First-principles data

[PBEsol] cesium silver antimony chloride double perovskite, external pressure of 6 GPa: reciprocal of the direction-averaged inverse hole effective mass = 0.288 m₀
[LDA] rock-salt HfC in Fm-3m: average DOS within approximately ±0.4 eV of the Fermi level = 0.145 states/eV per atom
[PBEsol] Zr2NbCN2 in P-3m1, lattice fixed to that of Zr2VCN2: calculated bandgap = 0.00 eV
[PET-OMat-S (machine-learned potential)] Zr2Ag in I4/mmm, biaxial ε∥ = +1.5%, (001) plane (remark: without LO-TO splitting): highest-frequency Γ mode without LO–TO splitting = 197 cm-1
[SCAN] lithium fluoride (LiF) in Fm-3m, biaxial ε∥ = +0.5%, (111) plane (remark: doubtful): reciprocal of the direction-averaged inverse hole effective mass = 2.345 m₀
[r2SCAN] hcp magnesium metal in P63/mmc, biaxial ε∥ = +1.5%, (0001) plane (remark: without LO-TO splitting): highest-frequency Γ mode without LO–TO splitting = 264 cm-1; vs lab value: unstrained Mg (hcp, P63/mmc): highest zone-centre phonon 7.23 THz (290 K, Γ3+ mode, from force-constant fit to measured phonon data)
[PBEsol] ReB2-type osmium diboride: elastic constant C33 = 920.8 GPa, elastic constant C44 = 224.6 GPa, Poisson's ratio (Hill) = 0.264, vL (polycrystal) = 6.798 km/s, polycrystalline transverse sound velocity = 3.852 km/s, Debye temperature derived from elastic moduli = 613.4 K; vs lab value: OsB2 (orthorhombic, Pmmn): Debye temperature 550 K (ceramic, calorimetric, heat capacity)
[PET-MAD-S 1.6 (machine-learned potential)] WV2 in Fd-3m: vL (polycrystal) = 5.235 km/s, polycrystalline transverse sound velocity = 2.640 km/s, Debye temperature derived from elastic moduli = 365.8 K
[PBEsol] ScInN2 in P3m1, biaxial ε∥ = +2.4%, (0001) plane: elastic constant C33 = 85.77 GPa, elastic constant C44 = 61.90 GPa, strain-induced change in total energy = 9.101 meV per atom, average in-plane normal stress (+ tensile, − compressive) = 3.724 GPa, Poisson's ratio (Hill) = 0.345, vL (polycrystal) = 5.347 km/s
[MACE-MPA-0+D3(BJ) (machine-learned potential)] orthorhombic SiS2 in Ibam, +2.4% uniaxial strain along [100]: strain-induced change in total energy = 0.326 meV per atom, uniaxial stress (+ tensile, − compressive) = 0.166 GPa
[HSE06@PBE] w-boron nitride, external pressure of 5 GPa: calculated min. direct gap = 10.06 eV; vs lab value: BN (hexagonal (h-BN), P63/mmc): smallest direct gap 6.45 eV (film, doped, 300 K, photocurrent excitation spectroscopy)
[PBEsol] Ga2Cu in P-3m1: V/N = 14.7 Å³/atom; vs lab value: Ga2Cu (P4/mmm): volume 15.59 Å³/atom (diffraction)
[PBEsol] NiAs-type palladium antimonide, biaxial ε∥ = +2%, (0001) plane: V/N = 20.6 Å³/atom; vs lab value: unstrained PdSb (P63/mmc): volume 20.10 Å³/atom (diffraction)
[AM05] B2 CoAl in Pm-3m: V/N = 11.3 Å³/atom
[r2SCAN] Au2BiSn in P-6m2: V/N = 24.5 Å³/atom
[MACE-MPA-0 (machine-learned potential)] vanadium (V) in Im-3m, biaxial ε∥ = +0.75%, (110) plane: strain-induced change in total energy = 0.467 meV per atom, average in-plane normal stress (+ tensile, − compressive) = 0.731 GPa
[MACE-MPA-0 (machine-learned potential)] CsCl-type titanium aluminide: V/N = 16.4 Å³/atom
[PBEsol] beryllium chloride (BeCl2) in P3121 (remark: without LO-TO splitting): highest-frequency Γ mode without LO–TO splitting = 601 cm-1
[r2SCAN+rVV10+SOC] Ag2InAu in P4/mmm: V/N = 18.0 Å³/atom
[GW (G0W0@PBE)] antiperovskite Sr3NSb in Pm-3m: calculated bandgap = 0.51 eV; vs lab value: optical gap 1.15 eV (at an unstated temperature, by diffuse reflectance, on a powder)
[HSEsol] zinc blende gallium(III) arsenide, [110], [001] shear strain component = +2.25%: calculated bandgap = 1.09 eV; vs lab value: unstrained GaAs (zincblende, F-43m): band gap 1.43 eV
[PBE] L10 PtZn in P4/mmm: average DOS within approximately ±0.2 eV of the Fermi level = 0.223 states/eV per atom, average electron speed at the Fermi level = 10.80 10⁵ m/s, Hill shear modulus = 63.71 GPa, Young's modulus (Voigt–Reuss–Hill average) = 170.4 GPa, elastic constant C11 = 286.7 GPa, elastic constant C12 = 98.11 GPa
[PBEsol] Au2PdSn in P-6m2: E_form = 0.00 eV atom⁻¹
[LDA] CuAu-ordered GaAlN2, biaxial ε∥ = +0.8%, (001) plane: reciprocal of the direction-averaged inverse hole effective mass = 0.540 m₀, strain-induced change in total energy = 1.060 meV per atom, average in-plane normal stress (+ tensile, − compressive) = 2.144 GPa
[PBEsol] In2AlAs2Sb in I-4m2: E_form = -0.18 eV atom⁻¹
[PET-OMat-S (machine-learned potential)] NbRuGa2 in I-4m2: elastic constant C44 = 27.92 GPa, Poisson's ratio (Hill) = 0.411
[PBEsol+D3(BJ)] calcium fluoride (CaF2) in Fm-3m, uniaxial strain ε = +0.5% along [001]: strain-induced change in total energy = 0.139 meV per atom, uniaxial stress (+ tensile, − compressive) = 0.734 GPa
[WC] TiSiCN in P4/mmm: average DOS within approximately ±0.2 eV of the Fermi level = 0.330 states/eV per atom, average electron speed at the Fermi level = 6.802 10⁵ m/s
[PBEsol] zinc-blende AlP in F-43m, +2% uniaxial strain along [111], other dimensions held: calculated min. direct gap = 2.882 eV; vs lab value: unstrained AlP (F-43m): smallest direct gap 3.6 eV (298 K, at zone centre)
[LDA] half-Heusler HfNiSi: V/N = 15.3 Å³/atom
[PBEsol] Ru3Cu in P-6m2: average DOS within approximately ±0.2 eV of the Fermi level = 0.712 states/eV per atom, average electron speed at the Fermi level = 5.192 10⁵ m/s, Hill shear modulus = 134.7 GPa, Young's modulus (Voigt–Reuss–Hill average) = 348.0 GPa, elastic constant C11 = 518.0 GPa, elastic constant C12 = 183.7 GPa
[r2SCAN+D3(BJ)] tetragonal calcium acetylide, external pressure of 20 GPa: calculated min. direct gap = 2.047 eV